We ran HSEsol on CdAlSbTe (Pmn21) (remark: without LO-TO splitting) and found that its highest phonon wavenumber at q = 0 (without LO–TO splitting) is 335 cm-1.
We ran r2SCAN on NdCu4Be (P-6m2) and found that its cell volume per atom is 14.6 Å3/atom.
When PtSnSe (P213) (carriers: holes) is calculated with HSE06 with spin-orbit coupling where it matters, at 300 K, the HSE06 hole DOS mass is 1.10 m_0.
When Hf4MnZn3 (P4/mmm) is calculated with r2SCAN, the bulk modulus K is 135 GPa.
We ran PBEsol on WZnAl2 (I4/mmm) and found that its logarithmic average frequency of the Eliashberg function α²F(ω) with spin-orbit effects is 20.0 meV and its product λ⟨ω²⟩ of EPC constant and mean square phonon frequency (SOC included) is 50 meV².
We ran HSE06 on Al2SiS (I-42d) and found that its computed E_g (direct) is 2.15 eV.
When CaAg2O4 (I41/a) is calculated with r2SCAN, the r2SCAN λ_ep at 0.05 e⁻/atom doping is 0.255, the logarithmic average phonon frequency ω_log at a doping of 0.05 electrons per atom in r2SCAN is 28.9 meV, the anisotropic T_c at a doping of 0.05 electrons per atom (r2SCAN) is 0.0 K and the r2SCAN superconducting transition temperature at a doping of 0.05 electrons per atom is 0.0 K.
When MnH6C2P2O6 (P-1) is calculated with r2SCAN (remark: without scattering by spins), the κ_lat along the a axis at 300 K from the phonon Boltzmann equation in r2SCAN is 2.02 W m⁻¹ K⁻¹, the lattice thermal conductivity along the b axis at 300 K (BTE, r2SCAN) is 2.28 W m⁻¹ K⁻¹, the lattice thermal conductivity along the c axis at 300 K (BTE, r2SCAN) is 1.67 W m⁻¹ K⁻¹, the lattice contribution to the thermal conductivity at 300 K (directional average, single isotope per element, r2SCAN + BTE) is 2.06 W m⁻¹ K⁻¹ and the κ_L along the highest-κ direction at 300 K (r2SCAN, BTE) is 2.65 W m⁻¹ K⁻¹.
When Zn2TeO5 (C2/c) is calculated with HSE06, the maximum directional lattice thermal conductivity κ_lat at T = 300 K (BTE with HSE06 force constants) is 4.24 W m⁻¹ K⁻¹.
When MgIn10O16 (R3m) is calculated with r2SCAN, the cell volume per atom is 13.7 Å3/atom.
We ran G0W0@r2SCAN on ordered ZrSe1.5S1.5 (Pm) and found that its onset energy of fast electron-initiated impact ionization (G0W0) is 5.46 eV, its computed G0W0 quasiparticle gap used in the ionisation rate calculation is 1.55 eV, its onset energy of fast impact ionization for holes (G0W0) is 4.4 eV and its G_0W_0 lifetime τ_e at E − E_CBM = 15 eV is 0.55 fs.
When Cs2Mg3SnP4 (Ibam) is calculated with r2SCAN, the formation energy per atom is -0.71 eV atom⁻¹.
We ran r2SCAN+rVV10 on La12Co5Ru (C2/m) and found that its net spin moment is 0.00 Bohr magnetons per atom.
We ran r2SCAN on the (20-21) surface plane of Sm3MnAlS7 (P63) and found that its surface energy per unit area is 0.74 J m-2.
When GeAsSe (Pnna) (start: r²SCAN) is calculated with G0W0@r2SCAN, the lowest direct r2SCAN+G0W0 bandgap is 2.33 eV and the minimum direct gap minus fundamental gap from G0W0 on top of r2SCAN is 0.08 eV.
We ran r2SCAN on Zn3InGaO6 (R3m) and found that its κ_L along the highest-κ direction at 300 K (r2SCAN, BTE) is 27.74 W m⁻¹ K⁻¹.
When RbBiZnTe3 (Cmcm) is calculated with r2SCAN+rVV10, the cell volume per atom is 34.5 Å3/atom.
We ran r2SCAN on the (110) surface plane of Nb3Al2N (P4132) and found that its workfunction is 4.08 eV.
We ran r2SCAN on the (103) surface of Tb3P2S (Immm) and found that its surface energy per unit area is 0.81 J m-2.
We ran r2SCAN, on the structure from HSEsol, of the electrons alone, at long wavelengths on ordered In0.25Al0.75Sb (P-43m) and found that its n (r²SCAN) is 3.293 and its optical birefringence from the r2SCAN functional is 0.000.
We ran r2SCAN on tin(II) tungstate (Pna21) (remark: without LO-TO splitting) and found that its highest phonon wavenumber at q = 0 (without LO–TO splitting) is 974 cm-1. When SnWO4 (Pnna) is measured, the highest zone-centre phonon is 778 cm⁻¹ (powder, micro-Raman spectroscopy).
We ran HSE06 on Dy3GaS6 (Cmc21) (remark: 4f levels left out) and found that its computed E_g (direct) is 3.04 eV. Measurements on Dy3GaS6 (Cmc21) find a band gap of 2.8 eV (powder, optical absorption edge).
We ran r2SCAN+rVV10 on the (21-31) surface plane of Nb3Mo3AlSn (R3) and found that its surface energy per unit area is 2.76 J m-2.
When Ca2Cu3Ga6 (R-3c) is calculated with r2SCAN, for the best-conducting or the mean polarisation (remark: above a zero of ε1 at 0.66 eV that is too damped to count), the energy ħω_pl of the lowest plasma resonance (highest-conductivity or mean polarisation) is 13.82 eV.